DFT results

Task: estimate the GGA-PBEsol result for ordered Ta0.25Nb0.75N in Pmm2 (remark: doubtful).
Answer: shear modulus (VRH average) 245.6 GPa, E_VRH 595.4 GPa, Poisson's ratio from the Hill-averaged bulk and shear moduli 0.212, polycrystalline longitudinal sound velocity 8.178 km s⁻¹, polycrystalline shear wave velocity 4.943 km s⁻¹ and Debye temperature from elastic constants 739.4 K

Task: estimate the PET-OMAD-S (machine-learned potential) result for GaBP2 in P-4m2.
Answer: shear modulus (VRH average) 70.41 GPa, E_VRH 175.3 GPa, elastic stiffness constant C11 216.3 GPa, elastic stiffness constant C12 47.15 GPa, elastic stiffness constant C13 74.98 GPa and elastic stiffness constant C33 205.8 GPa

Task: estimate the MACE-MPA-0+D3(BJ) (machine-learned potential) result for BaCaTi2O6 in Fm-3m (on the lattice of BaSrTi2O6).
Answer: shear modulus (VRH average) 106.0 GPa, E_VRH 263.7 GPa, elastic stiffness constant C11 300.7 GPa, elastic stiffness constant C12 107.3 GPa, elastic stiffness constant C44 112.7 GPa and Poisson's ratio from the Hill-averaged bulk and shear moduli 0.244

Q: What does PW91 give for cubic PbTiO3 in Pm-3m?
A: The shear modulus (VRH average) is 91.98 GPa, the E_VRH is 234.8 GPa, the elastic stiffness constant C11 is 286.7 GPa, the elastic stiffness constant C12 is 119.3 GPa and the elastic stiffness constant C44 is 97.96 GPa.
Measurements on PbTiO3 (Pm-3m) find a C11 of 234 GPa (cubic paraelectric, 783 K) and a C44 of 62 GPa (cubic paraelectric, 783 K). Measurements on PbTiO3 (P4mm) find a Young's modulus of 81 GPa (298 K).

Q: What does PET-OMat-S (machine-learned potential) give for ordered CsCl0.6Br0.4 in Immm?
A: The shear modulus (VRH average) is 5.69 GPa and the E_VRH is 14.69 GPa.

Task: estimate the SevenNet-l3i5 (machine-learned potential) result for α-cristobalite SiO2 in P41212.
Answer: shear modulus (VRH average) 40.77 GPa, E_VRH 65.74 GPa, elastic stiffness constant C11 57.07 GPa, elastic stiffness constant C12 2.91 GPa, elastic stiffness constant C13 -5.52 GPa and elastic stiffness constant C33 46.38 GPa
As measured, it has a shear modulus of 39.1 GPa (single crystal, Brillouin scattering), a Young's modulus of 65 GPa (low cristobalite, 296 K), a C11 of 59.4 GPa (Brillouin scattering), a C12 of 3.8 GPa (Brillouin scattering), a C13 of -4.4 GPa (single crystal, Brillouin scattering) and a C33 of 42.4 GPa (Brillouin scattering).

Q: What does MACE-MPA-0 (machine-learned potential) give for Ta2NbC2Si in I4mm?
A: The shear modulus (VRH average) is 85.77 GPa, the E_VRH is 226.5 GPa, the elastic stiffness constant C11 is 366.9 GPa, the elastic stiffness constant C12 is 187.8 GPa, the elastic stiffness constant C13 is 131.6 GPa and the elastic stiffness constant C33 is 284.8 GPa.

Task: estimate the PET-OMat-S (machine-learned potential) result for InGaP2 in P3m1 (on the lattice of InGaAs2).
Answer: shear modulus (VRH average) 33.07 GPa, E_VRH 74.29 GPa, elastic stiffness constant C11 78.58 GPa, elastic stiffness constant C12 14.27 GPa, elastic stiffness constant C13 3.91 GPa and elastic stiffness constant C33 94.60 GPa

Q: What does GFN1-xTB (tight binding) give for GaAs in Pa-3 (on the lattice of InAs)?
A: The shear modulus (VRH average) is 25.10 GPa, the E_VRH is 61.21 GPa, the elastic stiffness constant C11 is 73.02 GPa, the elastic stiffness constant C12 is 17.95 GPa, the elastic stiffness constant C44 is 23.60 GPa and the Poisson's ratio from the Hill-averaged bulk and shear moduli is 0.219.
When unstrained GaAs (F-43m) is measured, the Poisson's ratio is 0.24. When unstrained GaAs (phase not stated) is measured, the shear modulus is 46.6 GPa (isotropic average). When unstrained GaAs (zincblende, F-43m) is measured, the Young's modulus is 120 GPa.

Q: What does PET-OMat-S (machine-learned potential) give for PtAuNi2Si2 in P3m1?
A: The shear modulus (VRH average) is 42.67 GPa, the E_VRH is 116.1 GPa, the elastic stiffness constant C11 is 230.4 GPa, the elastic stiffness constant C12 is 125.9 GPa, the elastic stiffness constant C13 is 107.1 GPa and the elastic stiffness constant C33 is 148.8 GPa.

Task: estimate the PET-OMAD-S (machine-learned potential) result for Hg3SeTe2 in P3m1 (on the lattice of Cd3SeTe2).
Answer: shear modulus (VRH average) 11.38 GPa, E_VRH 31.55 GPa, elastic stiffness constant C11 66.80 GPa, elastic stiffness constant C12 38.23 GPa, elastic stiffness constant C13 33.67 GPa and elastic stiffness constant C33 71.52 GPa

Task: estimate the PET-OMat-S (machine-learned potential) result for W3VGeSi7 in Cm.
Answer: shear modulus (VRH average) 149.3 GPa, E_VRH 357.3 GPa, Poisson's ratio from the Hill-averaged bulk and shear moduli 0.197, polycrystalline longitudinal sound velocity 6.705 km s⁻¹, polycrystalline shear wave velocity 4.120 km s⁻¹ and Debye temperature from elastic constants 565.5 K

Task: estimate the Stillinger-Weber (force field) result for Hg2STe in P3m1.
Answer: shear modulus (VRH average) 16.02 GPa, E_VRH 43.48 GPa, elastic stiffness constant C11 68.89 GPa, elastic stiffness constant C12 40.29 GPa, elastic stiffness constant C13 38.89 GPa and elastic stiffness constant C33 82.86 GPa

Task: estimate the Stillinger-Weber (force field) result for HgZn2STe2 in P3m1.
Answer: shear modulus (VRH average) 22.73 GPa, E_VRH 61.39 GPa, elastic stiffness constant C11 104.6 GPa, elastic stiffness constant C12 56.82 GPa, elastic stiffness constant C13 48.54 GPa and elastic stiffness constant C33 100.3 GPa

Task: estimate the PET-MAD-S 1.6 (machine-learned potential) result for AuCuSnBi in P3m1.
Answer: shear modulus (VRH average) 25.94 GPa, E_VRH 70.40 GPa, elastic stiffness constant C11 116.8 GPa, elastic stiffness constant C12 69.04 GPa, elastic stiffness constant C13 59.27 GPa and elastic stiffness constant C33 129.7 GPa

Task: estimate the MACE-MPA-0 (machine-learned potential) result for Sc2PbTiO6 in Pmn21.
Answer: shear modulus (VRH average) 59.14 GPa and E_VRH 153.7 GPa

Task: estimate the DFT-LDA result for Cd3SeTe2 in Imm2.
Answer: shear modulus (VRH average) 15.61 GPa, E_VRH 42.28 GPa, Poisson's ratio from the Hill-averaged bulk and shear moduli 0.354, polycrystalline longitudinal sound velocity 3.423 km s⁻¹ and polycrystalline shear wave velocity 1.625 km s⁻¹

Task: estimate the EAM (force field) result for Co3Fe in Pm-3m.
Answer: shear modulus (VRH average) 50.41 GPa, E_VRH 136.9 GPa, elastic stiffness constant C11 184.7 GPa, elastic stiffness constant C12 149.0 GPa, elastic stiffness constant C44 97.75 GPa and Poisson's ratio from the Hill-averaged bulk and shear moduli 0.358

Task: estimate the PET-OMat-S (machine-learned potential) result for TiVO4 in Pc.
Answer: shear modulus (VRH average) 94.82 GPa and E_VRH 240.2 GPa

Task: estimate the MACE-MPA-0 (machine-learned potential) result for NbRu3O8 in R-3.
Answer: shear modulus (VRH average) 83.03 GPa, E_VRH 225.3 GPa, elastic stiffness constant C11 391.9 GPa, elastic stiffness constant C12 174.8 GPa, elastic stiffness constant C13 238.3 GPa and elastic stiffness constant C33 282.3 GPa

Task: estimate the CHGNet 0.3.0+D3(BJ) (machine-learned potential) result for 1T-HfSe2.
Answer: shear modulus (VRH average) 10.99 GPa, E_VRH 29.40 GPa, elastic stiffness constant C11 55.14 GPa, elastic stiffness constant C12 20.40 GPa, elastic stiffness constant C13 19.36 GPa and elastic stiffness constant C33 44.18 GPa

Q: What does DFT-LDA give for Li8GeO6 in P63cm?
A: The shear modulus (VRH average) is 57.87 GPa, the E_VRH is 142.3 GPa, the elastic stiffness constant C11 is 160.3 GPa, the elastic stiffness constant C12 is 53.13 GPa and the elastic stiffness constant C13 is 50.81 GPa.

Q: What does GGA-PBEsol give for LiCu3O2 in R-3m?
A: The shear modulus (VRH average) is 8.62 GPa, the E_VRH is 25.12 GPa, the elastic stiffness constant C11 is 109.8 GPa, the elastic stiffness constant C12 is 97.70 GPa and the elastic stiffness constant C13 is 83.59 GPa.

Task: estimate the SevenNet-l3i5 (machine-learned potential) result for LuScTi2O7 in C2/c.
Answer: shear modulus (VRH average) 44.13 GPa, E_VRH 119.1 GPa, highest zone-center phonon frequency of the computed cell 858.1 cm⁻¹, total energy with respect to the C2-ordered phase 2.880 meV atom⁻¹, Poisson's ratio from the Hill-averaged bulk and shear moduli 0.350 and polycrystalline longitudinal sound velocity 6.413 km s⁻¹

Task: estimate the GGA-PBEsol result for GaAlPSb in Pmm2 (on the lattice of GaAlAsSb).
Answer: shear modulus (VRH average) 35.49 GPa, E_VRH 86.09 GPa, Poisson's ratio from the Hill-averaged bulk and shear moduli 0.213, polycrystalline longitudinal sound velocity 4.924 km s⁻¹, polycrystalline shear wave velocity 2.974 km s⁻¹ and Debye temperature from elastic constants 331.3 K

Q: What does PET-OMat-S (machine-learned potential) give for RuWO5 in Amm2?
A: The shear modulus (VRH average) is 86.55 GPa and the E_VRH is 224.8 GPa.

Q: What does PET-MAD-S 1.6 (machine-learned potential) give for Sn5C3 in Pmm2?
A: The shear modulus (VRH average) is 45.69 GPa and the E_VRH is 117.9 GPa.

Q: What does GGA-PBEsol give for RuCuAl in F-43m?
A: The shear modulus (VRH average) is 15.92 GPa, the E_VRH is 46.24 GPa, the elastic stiffness constant C11 is 179.7 GPa, the elastic stiffness constant C12 is 152.8 GPa, the elastic stiffness constant C44 is 17.83 GPa and the Poisson's ratio from the Hill-averaged bulk and shear moduli is 0.452.

Q: What does MACE-MPA-0 (machine-learned potential) give for CaC6 in Pm-3m?
A: The shear modulus (VRH average) is 23.39 GPa, the E_VRH is 68.20 GPa, the elastic stiffness constant C11 is 383.9 GPa, the elastic stiffness constant C12 is 214.1 GPa, the elastic stiffness constant C44 is 5.85 GPa and the Poisson's ratio from the Hill-averaged bulk and shear moduli is 0.458.

Q: What does SevenNet-0 (machine-learned potential) give for MnAg in Pm-3m (on the lattice of CdAg)?
A: The shear modulus (VRH average) is 6.66 GPa, the E_VRH is 18.61 GPa, the elastic stiffness constant C11 is 32.61 GPa, the elastic stiffness constant C12 is 29.18 GPa, the elastic stiffness constant C44 is 14.95 GPa and the Poisson's ratio from the Hill-averaged bulk and shear moduli is 0.398.

Task: estimate the PET-OMat-S (machine-learned potential) result for Hf2WC3 in I4/mmm.
Answer: shear modulus (VRH average) 178.4 GPa, E_VRH 435.1 GPa, elastic stiffness constant C11 479.3 GPa, elastic stiffness constant C12 183.0 GPa, elastic stiffness constant C13 103.5 GPa and elastic stiffness constant C33 589.5 GPa

Q: What does MACE-MPA-0 (machine-learned potential) give for LiCo2Sn in Fm-3m?
A: The shear modulus (VRH average) is 52.13 GPa, the E_VRH is 133.7 GPa, the elastic stiffness constant C11 is 135.6 GPa, the elastic stiffness constant C12 is 86.01 GPa, the elastic stiffness constant C44 is 85.29 GPa and the Poisson's ratio from the Hill-averaged bulk and shear moduli is 0.283.